## CdS5Zn4 (R3m), biaxially strained by +2.4% in the (0001) plane
PBEsol results
V/N: 21 Å³ per atom

## BiSb3Te6, 2D sheet
PBE results
EA: 4.3 eV

## In3Mg3Si2 (Pm)
PET-MAD-S 1.6 (machine-learned potential) results
bulk modulus B0: 35 GPa

## zinc-blende aluminum antimonide
PBE results
V/N: 30 Å³ per atom
measured: volume 28.86 Å³/atom (diffraction)

## AlGa2InO6 (R3), biaxially strained by -3% in the (0001) plane
PBE results
total energy per atom referenced to zero strain: 26.95 meV per atom
average in-plane normal stress (+ tensile, − compressive): -13.93 GPa

## GdNbV4 (P-3m1)
PBE+U results
max. atomic spin moment ms: 7.000 Bohr magnetons

## HfSb2SrTe2 (P4mm)
r²SCAN results
lowest zone-centre optic mode frequency (negative when imaginary): 47.00 cm-1

## GaN3ScY (P3m1)
PET-OMAD-S (machine-learned potential) results
V/N: 12 Å³ per atom

## CaCo2Mg9 (P6/mmm), +1.6% [1-100] uniaxial strain, lateral dimensions fixed
PBEsol results
average nearest-neighbor distance: 2.727 Å
min. Mg–1NN distance: 2.553 Å
maximum first-shell Mg–neighbour separation r_max: 3.312 Å

## silver aluminum telluride (P-3m1)
PBE results
density of electronic states g(E) within roughly 0.2 eV on either side of the Fermi level: 0.168 states/eV per atom
mean Fermi velocity ⟨vF⟩: 4.859 10⁵ m/s
VRH shear modulus G: 10.87 GPa
Young's modulus E in the Hill approximation: 30.53 GPa
elastic stiffness constant C11: 77.72 GPa
elastic stiffness constant C12: 43.47 GPa

## MoTe4W (C2/m), +3.6% [010] uniaxial strain, lateral dimensions fixed
LDA results
hole eff. mass (directional harmonic avg.): 1.187 mₑ

## Cu2O4SnZn (P4mm), external pressure of 2 GPa
PBE+D3(BJ) results
density of electronic states g(E) within roughly 0.2 eV on either side of the Fermi level: 0.318 states/eV per atom

## AlCoO6Sb2 (Pmm2)
rev-vdW-DF2 results
V/N: 12 Å³ per atom

## MgS3 (P-421m)
PBEsol results
lowest zone-centre optic mode frequency (negative when imaginary): 69.06 cm-1
average high-frequency dielectric constant: 6.519
long-wavelength refractive index n∞ averaged over polarisation directions: 2.553

## Cd2PtZn (P4/mmm)
PBEsol results
V/N: 17 Å³ per atom

## Si6Ta2W (C222)
SCAN results
remark: doubtful: it includes the strain energy of another functional's geometry
ΔEf: -0.3 eV/atom

## L12 Pd3Ti
WC results
remark: without LO-TO splitting
maximum zone-center phonon frequency (no LO-TO splitting): 228 cm-1

## HfN (Fm-3m), on the lattice of NbN
PBE results
density of electronic states g(E) within roughly 0.2 eV on either side of the Fermi level: 0.274 states/eV per atom
mean Fermi velocity ⟨vF⟩: 11.76 10⁵ m/s

## CuPt-type AlInP2
GFN1-xTB (tight binding) results
V/N: 24 Å³ per atom

## GeSe4Sn (Cmmm)
PBEsol results
density of electronic states g(E) within roughly 0.2 eV on either side of the Fermi level: 0.392 states/eV per atom

## FeB-type NiY, biaxially strained by +1.6% in the (001) plane
PBEsol results
lattice parameter along the a axis: 7.146 Å
lattice parameter b: 4.139 Å
length of lattice vector c: 5.291 Å
mass per unit volume: 6.264 g cm⁻³
average nearest-neighbor distance: 2.642 Å
min. Y–1NN distance: 2.796 Å
measured: NiY (Pnma): a = 7.156, b = 4.124, c = 5.515 Å (diffraction, on the paper's own axes)

## Hf2TiNbN4 (R3m), +2% biaxial strain in the (0001) plane
PBEsol results
relative change in the (0001) interplanar spacing: -1.938 %

## MnPdAgIn (F-43m)
PBEsol results
magnetic moment: 1.0 Bohr magnetons per atom

## alpha-quartz silica (P3221)
SevenNet-l3i5 (machine-learned potential) results
V/N: 13 Å³ per atom
measured: volume 12.56 Å³/atom (diffraction)

## Br6CeLa (P-6), [0001] axis strained uniaxially by +3%
PBE results
remark: doubtful
total energy per atom referenced to zero strain: 6.533 meV per atom

## pyrochlore lanthanum hafnate
PBE results
V/N: 14 Å³ per atom

## Y2InGaO6 (R3), at 12 GPa
PET-OMAD-S (machine-learned potential) results
V/N: 12 Å³ per atom

## B3CoHf3Ru2 (Amm2), biaxially strained by -1% in the (100) plane
PBEsol results
V/N: 12 Å³ per atom

## Cd2MgTe5Zn2 (Imm2), biaxially strained by +1% in the (001) plane
LDA results
me*: 0.08 mₑ

## F5MnPdRb (Imma)
PBE+U results
max. atomic spin moment ms: 4.640 Bohr magnetons

## PtS2Se2Sn (Pm), external pressure of 4 GPa
PBE+D3(BJ) results
remark: without LO-TO splitting
maximum zone-center phonon frequency (no LO-TO splitting): 320 cm-1

## Na2Sr2CS (P-6)
SevenNet-l3i5+D3(BJ) (machine-learned potential) results
remark: without LO-TO splitting
maximum zone-center phonon frequency (no LO-TO splitting): 383 cm-1